crystal  space group  system  theory  calculated band gap [eV]  measured
GaAl3P2Sb2  #115  -  GW (G0W0@PBE)  1.4  -
Ti5Nb2C3N4  R3m  at 16 GPa  vdW-DF-cx  0.0  -
GeSi3C4  #8  under +3% shear between [001] and [010]  DFT-PBE  2.1  -
PbSe2O5  #14  -  DFT-HSE06  4.2  -
TaNb3C2N2  Pmm2  -  PBE+SOC  0.0  -
Hf2WTiO8  Cmm2  -3.6% uniaxial strain along [001], other dimensions held  DFT-PBEsol  0.0  -
Mn4Sb3As  #187  -  vdW-DF-cx  0.0  -
NiSnCl6  #146  lattice parameters set to NiSnBr6 values  DFT (LDA)  1.0  -
L12 AuAg3  Pm-3m  -  DFT (LDA)  0.0  -
GaInAsBi  #160  lattice parameters set to GaInAsSb values  SCAN  0.0  -
Ti2NbVO8  #47  (001)-plane biaxial strain: -1.5%, cell clamped out of plane  DFT-PBE  0.0  -
diaspore-type HGaO2  -  -  HSE06@PBE  5.4  HGaO2 (Pnma): band gap = 4.9 eV (nanostructure, UV-vis absorption)
Mg3ZnO4  #221  (001)-plane biaxial strain: +2%  DFT-PBE  1.9  -
H2NiO2  #164  at p = 1 GPa  rSCAN  2.5  H2NiO2 (P-3m1): optical gap = 3.7 eV (approximate, p-type, discharged electrode material, optical absorption)
Zr2SiGeO8  #47  -  rSCAN  1.9  -
GeSi9  #160  lattice parameters set to SnSi9 values  DFT-HSE06  1.2  -
InGa3N4  P3m1  -  DFT-r2SCAN  1.1  In0.25Ga0.75N (alloy, wurtzite, P63mc): band gap = 2.71 eV (film, spectroscopic ellipsometry)
Mg2SnSiAs4  #82  -  DFT-PBEsol  1.0  -
SnSi2O6  #21  +2% [010] uniaxial strain  HSE06@PBE  5.1  -
PtTe2  -  free-standing 2D crystal, uniaxially strained by +1.5% along a shortest lattice vector  PBE0@PBE  1.6  -
MgZnW2O8  #3  (001)-plane biaxial strain: +1%  DFT-HSE06  4.3  -
WTaRh3Al7  P312  -  DFT (LDA)  0.0  -
AsNbO4  Pnna  -  PBE0  4.4  -
CdZnS2  #115  uniaxial ε_[100] = -4.5%, ε⊥ = 0  HSE06@PBE  2.3  -
Cd3SeTe2  #44  (001)-plane biaxial strain: +1.5%  HSE06@PBE  1.3  -
HfNbTi2O8  P422  -1.6% biaxial strain in the (100) plane  DFT-PBEsol  0.0  -
BaSi  #63  -  optB88-vdW  0.0  -
SrTiO2Se  #25  -  DFT-HSE06  2.3  -
Ti3Mo3Co7  #160  (11-20)-plane biaxial strain: -1.5%  DFT-r2SCAN  0.0  -
SrYGaO4  #107  -  HSE06@PBE  5.5  -
BN  #187  (0001)-plane biaxial strain: +2%  GW (G0W0@PBEsol)  5.8  unstrained BN (P-6m2): optical gap = 6.04 eV (deep-UV cryogenic micro-photoluminescence of the exciton)
Ta2S5  #65  at p = 1.5 GPa  DFT-r2SCAN  0.0  -